| crystal | space group | system | functional | remark | result | experiment |
|---|---|---|---|---|---|---|
| Bi5GaIn4 | I-4m2 | - | PET-OMAD-S (machine-learned potential) | - | arithmetic mean of the Voigt and Reuss shear moduli 14.23 GPa; VRH Young's modulus 37.76 GPa; C11 57.88 GPa; C12 19.93 GPa; C13 30.78 GPa; C33 47.55 GPa | - |
| Lu2CsCAs | P4mm | - | DFT (PBEsol) | without LO-TO splitting | maximum zone-center phonon frequency (no LO-TO splitting) 370 cm-1 | - |
| GeSe2 (germanium diselenide) | - | 2D form | DFT (PBE) | - | enthalpy of formation -0.14 eV per atom | - |
| cubic LaAlO3 | Pm-3m | +0.75% biaxial strain in the (001) plane | HSE06 hybrid DFT | - | calculated band-gap energy 4.77 eV | unstrained LaAlO3 (R-3c): band gap = 5.6 eV (single crystal, optical measurement) |